DFT-r2SCAN run on tetragonal Ca5Ge3 [I4/mcm] finished: spin polarization of the current (negative for minority spin) = 0.0 %, smallest unscreened plasma frequency for any polarisation direction = 0.77 eV, max. eigenvalue of the ω_p tensor = 0.79 eV, ρ × λ = 185.9 10⁻¹⁶ Ω m², ρ_0λ along the optimal transport axis = 165.9 10⁻¹⁶ Ω m², resistivity scaling figure of merit ρ_0 × λ (worst axis) = 197.8 10⁻¹⁶ Ω m²
DFT-r2SCAN run on Sn2SiSe4 [Pc] finished: enthalpy of formation = -0.5 eV per atom
DFT-r2SCAN run on cubic La4N3 [Pm-3m] finished: calculated band gap E_g = 0.0 eV
r2SCAN+rVV10 run on orthorhombic Ge2SCl2 [Cmcm] finished: atomic volume = 28 Å^3/atom
a calculation of masses (PBEsol's bands fitted to HSE06's, without spin-orbit coupling) run on tetragonal Cd2GeSe4 [I-42m] finished: assured conduction-band density of states effective mass at the HSE06 level = 0.20 mₑ, limited conduction-band DOS effective mass from HSE06 = 0.20 mₑ
DFT-r2SCAN run on rhombohedral IrRh [R-3m] finished: enthalpy of formation = 0.0 eV per atom
the Bethe-Salpeter equation (on r2SCAN's bands) run on orthorhombic VAgK2Se4 [Fddd] finished: total oscillator strength per unit volume of the lowest-energy bright exciton = 0.13 per nm³, exciton singlet–triplet splitting = 120.0 meV, lowest bright exciton oscillator strength for optimally polarised light = 0.4 per nm³, BSE binding energy of the lowest singlet exciton = 0.619 eV, energy of the first bright exciton relative to the lowest singlet exciton = 210 meV
DFT-r2SCAN run on MgHfN2 [R-3m] finished: mass density = 8.54 g/cc, energy relative to the most stable decomposition products = 13 meV/atom, E_coh per atom = 6.08 eV per atom
DFT-r2SCAN run on cubic MgP [Fm-3m] finished: total magnetic moment per atom = 0.0 Bohr magnetons per atom
r2SCAN+rVV10 run on monoclinic As4SeS4 [C2/c] finished: bulk modulus B_0 = 15 GPa
DFT-r2SCAN run on Cd3O(OH)4 [P-3m1] finished: r2SCAN-calculated ε_inf = 3.69
DFT-HSE06 run on orthorhombic Pb2NaSbS4 [Fmm2] finished: calculated min. direct gap = 1.14 eV
DFT-HSE06 run on δ-GaSe finished: calculated band gap E_g = 1.9 eV; vs experiment: GaSe (P63mc): band gap = 2.3 eV (film, 3 layers, 77 K, scanning tunnelling spectroscopy)
DFT-HSE06 run on tetragonal beta-Bi2O3 finished: calculated min. direct gap = 2.56 eV, calculated band-gap energy (incl. SOC) = 2.41 eV; vs experiment: band gap = 2.58 eV (β, tetragonal), band gap = 2.58 eV (β, indirect)
linear response in PBEsol, with spin-orbit coupling run on alpha-BiLi finished: e-ph coupling parameter in the presence of spin-orbit interaction = 0.62
anisotropic Eliashberg theory in PBEsol run on tetragonal CdHg [P4/mmm] finished: critical temperature within the anisotropic Migdal–Eliashberg formalism = 2.4 K; vs experiment: CdHg (tetragonal, I4/mmm): superconducting temperature = 2.15 K